{"compound": "rocksalt vanadium carbide", "space_group": "No. 225", "method": "r2SCAN meta-GGA", "bulk elastic modulus [GPa]": 323}
{"compound": "TaOs", "space_group": "No. 51", "method": "r2SCAN meta-GGA", "bulk elastic modulus [GPa]": 302}
{"compound": "NiAs-type IrSb", "method": "r²SCAN+rVV10", "bulk elastic modulus [GPa]": 185}
{"compound": "Zr5Ir3", "space_group": "P63/mcm", "method": "r2SCAN meta-GGA", "bulk elastic modulus [GPa]": 168}
{"compound": "Sc3MgN", "space_group": "No. 221", "method": "r2SCAN meta-GGA", "bulk elastic modulus [GPa]": 96}
{"compound": "Ni2ScSbO6", "space_group": "No. 146", "method": "r2SCAN meta-GGA", "bulk elastic modulus [GPa]": 192}
{"compound": "Ti6Ga2H", "space_group": "P-3m1", "method": "r2SCAN meta-GGA", "bulk elastic modulus [GPa]": 131}
{"compound": "Ca2Pt3O8", "space_group": "No. 166", "method": "r2SCAN meta-GGA", "bulk elastic modulus [GPa]": 133}
{"compound": "SrPd2P2", "space_group": "I4/mmm", "method": "r²SCAN+rVV10", "bulk elastic modulus [GPa]": 118}
{"compound": "scandium oxide", "space_group": "No. 167", "method": "r2SCAN meta-GGA", "bulk elastic modulus [GPa]": 189, "experiment": "Sc2O3 (Ia-3): bulk modulus = 188 GPa (isothermal)"}
{"compound": "Sc4In2O9", "space_group": "P-3c1", "method": "r2SCAN meta-GGA", "bulk elastic modulus [GPa]": 185}
{"compound": "InGaN2", "space_group": "I-42d", "method": "r2SCAN meta-GGA", "bulk elastic modulus [GPa]": 166}